Calculated properties

Mn5Co4Ni (P4/mmm) | DFT (PBEsol) | volumetric mass density: 8.398 g/cm³ | mean nearest-neighbour distance: 2.442 Å | cell parameter a: 2.825 Å | unit-cell parameter c: 14.10 Å | mean distance between the manganese site and the 8 closest atoms: 2.445 Å
Sb (Im-3m) | DFT (LDA) | volume per atom: 26 Å^3/atom [observed: Sb (R-3m): volume = 30.20 Å³/atom (diffraction)]
SnPbSSe, sheet | HSE06@PBE | calculated energy band gap: 1.7 eV
thiospinel ZnCr2S4 | revPBE | net magnetic moment μ: 0.9 μB per atom [observed: saturation moment per atom = 0.8571 μB (single crystal, in a saturating field, 1.5 K, pulsed-field magnetisation)]